Simulation summary

- ScN (P42/mnm): HSE06 hybrid DFT cell volume per atom 14.8 Å^3/atom [experiment: ScN (Fm-3m): volume 11.46 Å³/atom (diffraction)]
- HfFeZn₄ (#216): r2SCAN meta-GGA cell volume per atom 13.9 Å^3/atom
- SnPtSSe₃ (#8): r2SCAN+D3(BJ) cell volume per atom 23.0 Å^3/atom
- ScSbIn₂O₆ (#146), 2 + 2 superlattice: GGA-PBEsol cell volume per atom 12.9 Å^3/atom
- mercury(II) cyanamide (#166): HSE06 hybrid DFT cell volume per atom 14.1 Å^3/atom [experiment: HgCN2 (P21/c): volume 15.25 Å³/atom (diffraction)]
- Sr2CaMgPb2 (P21/c), 2 + 2 superlattice: SevenNet-0 (machine-learned potential) cell volume per atom 34.1 Å^3/atom
- Hf₂Zr₂C₂SeS (#187), 1 + 1 superlattice: HSE06 hybrid DFT cell volume per atom 15.5 Å^3/atom
- NbMoN₂ (#194): vdW-DF cell volume per atom 10.9 Å^3/atom
- RhPt₂AlGa (#65), 2 + 2 superlattice: GGA-PBEsol cell volume per atom 14.4 Å^3/atom
- Cu₂InAlS₂TeSe (#1), 2 + 2 superlattice: r2SCAN meta-GGA cell volume per atom 22.6 Å^3/atom
- Sr₄CdInSi₂ (#25), 1 + 1 superlattice: r2SCAN-L cell volume per atom 31.7 Å^3/atom
- chalcopyrite ZnSnAs2 (I-42d): GGA-PBEsol cell volume per atom 25.1 Å^3/atom [experiment: volume 25.04 Å³/atom (diffraction)]